Calculated properties

* Ba<sub>4</sub>AsI<sub>5</sub> (C2/m): DSH calculated electronic band gap 3.26 eV
* NiGe2 (Fm-3m): DFT (r2SCAN) heat of formation -0.11 eV/atom
* La3O4Br (P4/mmm): DFT-PBEsol lowest zone-center optical phonon frequency (negative if imaginary) 28.48 cm^-1, average high-frequency dielectric constant 4.528, long-wavelength index of refraction (isotropic average) 2.128, birefringence Δn (n<sub>e</sub> − n<sub>o</sub>) -0.167
* ordered MoS<sub>0.5</sub>Se<sub>1.5</sub> (P-3m1): SOGGA11 (remark: doubtful: it includes the strain energy of another functional's geometry) heat of formation -0.43 eV/atom
* CsRb<sub>2</sub>NbSe<sub>3</sub>Te (Cm), +1% uniaxial strain along [010]: DFT (LDA) E<sub>strain</sub> 0.188 meV per atom, axial stress under uniaxial loading (tensile positive) 0.173 GPa
* KBC (P-6m2): PET-OMat-S (machine-learned potential) (remark: without LO-TO splitting) ω<sub>max</sub>(Γ) 871 cm^-1
* Ir<sub>2</sub>NiAu<sub>2</sub> (R-3m): r2SCAN+rVV10 N(E) within ~0.2 eV of E<sub>F</sub> 0.868 states/eV per atom, spin polarization P close to the Fermi level -23.21 %, highest spin moment of any atom 0.923 μ_B
* cobalt disilicide (CoSi<sub>2</sub>) (I4/mcm): RPA@r2SCAN heat of formation -0.19 eV/atom; vs expt.: CoSi2 (Fm-3m): formation enthalpy -24.6 kcal/mol (298 K)
* RbCsS (F-43m): DFT (r2SCAN) lowest zone-center optical phonon frequency (negative if imaginary) 70.90 cm^-1
* CuVO3 (Cmcm): hybrid DFT (HSE06) lowest zone-center optical phonon frequency (negative if imaginary) -72.36 cm^-1
* AuSn (Cmcm): HISS N(E) within ~0.2 eV of E<sub>F</sub> 0.387 states/eV per atom, average Fermi velocity 11.87 10⁵ m/s
* Ta<sub>5</sub>Ru (Cmmm), +1.5% uniaxial strain along [100]: DFT-PBEsol N(E) within ~0.2 eV of E<sub>F</sub> 0.761 states/eV per atom, E<sub>strain</sub> 2.113 meV per atom, axial stress under uniaxial loading (tensile positive) 2.980 GPa
* GdSc<sub>4</sub> (I4/mmm): hybrid DFT (HSE06) (remark: doubtful) heat of formation 0.07 eV/atom
* ordered Ge<sub>0.5</sub>Si<sub>0.5</sub>C (P-4m2), at 10 GPa: r2SCAN0 calculated electronic band gap 3.24 eV
* CaBiO<sub>2</sub>Cl (Cmcm): DFT (LDA) (remark: doubtful) harmonic average of the effective mass of holes over crystal directions 1.855 mₑ
* chalcopyrite CdGeP2 (I-42d): LAK (remark: doubtful: it includes the strain energy of another functional's geometry) heat of formation -0.19 eV/atom; vs expt.: formation enthalpy -97.2 kJ/mol, or -0.252 eV/atom
* ScAlB4 (P6/mmm), 1 + 1 superlattice: mBEEF heat of formation -0.45 eV/atom
* WC-type tungsten mononitride, +0.75% shear strain between [0001] and [1-100]: hybrid DFT (HSE06) lowest zone-center optical phonon frequency (negative if imaginary) 481.3 cm^-1
* MoRuRhPt (Pmmm): optB88-vdW N(E) within ~0.2 eV of E<sub>F</sub> 1.017 states/eV per atom, average Fermi velocity 3.850 10⁵ m/s
* VNbMo<sub>6</sub> (Amm2): DFT-PBEsol electron-phonon resistivity at 300 K 5.1 μΩ cm
* Ga<sub>5</sub>PAsSb<sub>3</sub> (R3m): SevenNet-0 (machine-learned potential) cell volume per atom 26.7 Å³/atom
* AlMo4 (I4/m): hybrid DFT (HSE06) heat of formation -0.12 eV/atom
* dehydroxylated pyrophyllite (Al2Si4O11) (P-1), +0.75% biaxial strain in the (001) plane: HSE06+D3(BJ) calculated electronic band gap 6.14 eV
* CuPS<sub>3</sub> (P4<sub>2</sub>/mnm), +1.2% uniaxial strain along [001]: PBEsol+U calculated lowest direct bandgap 1.548 eV; vs expt.: unstrained CuPS3 (P42/mnm): band gap 2.2 eV (298 K, UV-vis diffuse reflectance)